When cubic lead titanium oxide is calculated with mBJ, the calculated electronic band gap is 2.2 eV.
When orthorhombic BaHfGe2O7 (No. 74) is calculated with SevenNet-l3i5+D3(BJ) (machine-learned potential), the V/N is 12 Å^3/atom.
When orthorhombic PdPtSn2 (No. 31) (+3% shear strain between [010] and [100]) is calculated with rSCAN, the near-Fermi-level density of states (DOS, window half-width ≈ 0.2 eV) is 0.233 states/eV per atom.
When a free-standing 2D crystal of HfVS4 (+1.6% uniaxial strain in its plane, at right angles to a shortest lattice vector, other dimensions held) is calculated with PBEsol, the mean nearest-neighbour distance is 2.405 Å, the distance between the outermost atomic planes is 2.936 Å, the d_min(S–first shell) is 2.379 Å and the longest center-to-vertex distance in the S coordination polyhedron is 2.516 Å.
We ran PET-OMat-S (machine-learned potential) on rhombohedral Mn2FeTe3 (No. 155) (-2.25% biaxial strain in the (0001) plane) and found that its strain-induced change in total energy is 3.230 meV atom⁻¹ and its mean in-plane stress σ∥ (positive = tensile) is -0.759 GPa.
We ran PBEsol on ferroelectric lithium metatantalate (+2.25% biaxial strain in the (0001) plane) and found that its a-axis lattice constant is 5.260 Å, its c is 13.60 Å, its ρ is 7.213 g cm⁻³, its mean nearest-neighbour distance is 1.966 Å, its d_min(Ta–first shell) is 1.930 Å and its longest center-to-vertex distance in the Ta coordination polyhedron is 2.061 Å. Measurements on unstrained LiTaO3 (R3c) find a = 5.153, c = 13.767 Å (powder XRD). Measurements on unstrained LiTaO3 (trigonal, R3c) find a density of 7.45 g/cm³ (single crystal, 298 K).
We ran r2SCAN+rVV10 on Pb3SeO6 (Cmcm) and found that its calculated minimum direct band gap is 2.432 eV.
When orthorhombic ScHf2Nb (No. 25) is calculated with PBEsol, the formation energy is 0.1 eV/atom.
We ran LDA on Ba7CaHf8O24 (Pm-3m) (remark: doubtful: it includes the strain energy of another functional's geometry) and found that its formation energy is -3.9 eV/atom.
We ran PET-OMat-S (machine-learned potential) on orthorhombic PdNiSi2 (No. 31) (+2% uniaxial strain along [001]) and found that its V/N is 14 Å^3/atom.
We ran PBEsol on Rb2AgMnF6 (Fm-3m) and found that its V/N is 16 Å^3/atom.
When rhombohedral gallium monophosphide (No. 166) is calculated with r2SCAN, the calculated electronic band gap is 1.0 eV. Measurements on GaP (F-43m) find a band gap of 2.35 eV.
When monoclinic PtNiSi2 (No. 4) (+3% biaxial strain in the (001) plane) is calculated with PBEsol, the a-axis lattice constant is 5.970 Å, the b is 5.551 Å, the c is 6.575 Å, the ρ is 9.448 g cm⁻³, the mean nearest-neighbour distance is 2.354 Å and the d_min(Pt–first shell) is 2.405 Å.
We ran PBE on monoclinic BaSrCuO3 (No. 12) (C2/m order with 44% unlike pairs) and found that its ρ is 5.700 g cm⁻³, its mean nearest-neighbour distance is 2.196 Å, its a-axis lattice constant is 13.60 Å, its b is 3.696 Å, its c is 8.170 Å and its β (conventional cell) is 107.3 deg.
When orthorhombic HfZrMoNb2N5 (No. 44) is calculated with SevenNet-l3i5 (machine-learned potential) (remark: without LO-TO splitting), the highest phonon wavenumber at q = 0 (without LO–TO splitting) is 526 cm-1.
We ran PBEsol on Ga5P3As2 (I-4m2) (on the lattice of In5P3As2) and found that its mean nearest-neighbour distance is 2.571 Å and its mean distance between the gallium site and the 4 closest atoms is 2.582 Å.
We ran PET-MAD-S 1.6 (machine-learned potential) on HfTi8 (Amm2) (-1% biaxial strain in the (001) plane) and found that its strain-induced change in total energy is 2.302 meV atom⁻¹ and its mean in-plane stress σ∥ (positive = tensile) is -2.109 GPa.
We ran PBE on rhombohedral YSc2Al2As5 (No. 160) and found that its calculated electronic band gap is 0.0 eV.
We ran r2SCAN on B2 NiZn and found that its V/N is 12 Å^3/atom. When NiZn (Pm-3m) is measured, the volume is 12.30 Å³/atom (diffraction).
We ran optB88-vdW on hexagonal TaSnS4 (No. 187) and found that its near-Fermi-level density of states (DOS, window half-width ≈ 0.2 eV) is 0.494 states/eV per atom.
We ran GFN1-xTB (tight binding) on rhombohedral SnSi6C7 (No. 160) (+2.25% shear strain between [0001] and [1-100]) and found that its strain-induced change in total energy is 1.834 meV atom⁻¹ and its shear stress σs is 2.266 GPa.
When orthorhombic PSN (No. 38) is calculated with r2SCAN, the CBM effective mass is 1.14 m0.
When tetragonal aluminum orthoniobate (No. 115) is calculated with PBE (remark: doubtful), the CBM effective mass is 0.72 m0.
We ran PBEsol on tetragonal Cu6TaNbTe8 (No. 111) and found that its hole conductivity effective mass (directional harmonic mean) is 0.378 m0.
We ran PET-OMat-S (machine-learned potential) on hexagonal ThPtPb (No. 189) (remark: without LO-TO splitting) and found that its highest phonon wavenumber at q = 0 (without LO–TO splitting) is 129 cm-1.
When GeSi7C8 (P3m1) (-1.5% uniaxial strain along [0001]) is calculated with GFN1-xTB (tight binding), the CBM effective mass is 0.55 m0.
We ran r2SCAN on SrMn2As2 (P-3m1) (-2% biaxial strain in the (0001) plane) (remark: not the ground state) and found that its net magnetic moment μ is 1.3 μB/atom.
We ran GW (G0W0 from PBE) on rocksalt strontium monotelluride (No. 225) (+3% biaxial strain in the (001) plane) and found that its calculated minimum direct band gap is 3.733 eV. In the lab, unstrained SrTe (Fm-3m) shows a smallest direct gap of 3.6 eV (optical spectroscopy).
When monoclinic Ge4S2SeTe (No. 6) is calculated with LDA (remark: doubtful: it includes the strain energy of another functional's geometry), the formation energy is -0.2 eV/atom.
When H2InFeO4 (Pm) is calculated with PBE (remark: not the ground state), the net magnetic moment μ is 0.6 μB/atom.
We ran r2SCAN on monoclinic Sn3SeTe2 (No. 12) (on the lattice of Ge3SeTe2) and found that its mean nearest-neighbour distance is 2.878 Å and its mean distance between the tin site and the 6 closest atoms is 2.930 Å.
When cubic Ba2GaTaO6 (No. 225) is calculated with MACE-MPA-0 (machine-learned potential), the V/N is 14 Å^3/atom.